First-principles data

compound	space group	case	functional	remark	calculated bandgap energy [eV]	experiment
strontium yttrium oxide	Fd-3m	-	DD-PBE0	-	6.4	SrY2O4 (Pnma): band gap 6.1 eV (vacuum-ultraviolet reflectance)
La2Y3Ta2O12	C2/m	-	DFT-LDA	doubtful: a missing or small moment may come from starting with too little spin, or none	0.0	-
ScSb3Se4Te2	Cm	-	r²SCAN+D3(BJ)	-	0.7	-
Ti2Nb2VN5	P3m1	-	HSE06 hybrid DFT	-	0.0	-
AgAuS2	C2/m	-	HSE06+D3(BJ)	doubtful	0.6	-
AlB2N3	Imm2	at 20 GPa	HSE06 hybrid DFT	-	4.5	-
In3AlSb3As	Cm	-1.5% uniaxial strain along [100], other dimensions held	HSE06 hybrid DFT	-	0.5	-
zinc telluride	F-43m	-	DFT-LDA	-	1.3	band gap 2.3 eV (300 K)
In2B3As3Sb2	Imm2	at 16 GPa	HSE06 hybrid DFT	-	0.0	-
AuIn2Sn	I-4m2	-	DFT (PBEsol)	-	0.0	-
Cd2Zn3Te5	I-4m2	+1.2% shear strain between [100] and [001]	HSE06 hybrid DFT	-	1.8	Cd0.4Zn0.6Te (alloy, zinc blende, F-43m): optical gap 1.7 eV (film, direct; thermally evaporated, annealed at 400 C in Ar, UV-VIS-NIR spectroscopy)
CaLiP	P6_3/mmc	-	DFT (PBEsol)	-	1.0	-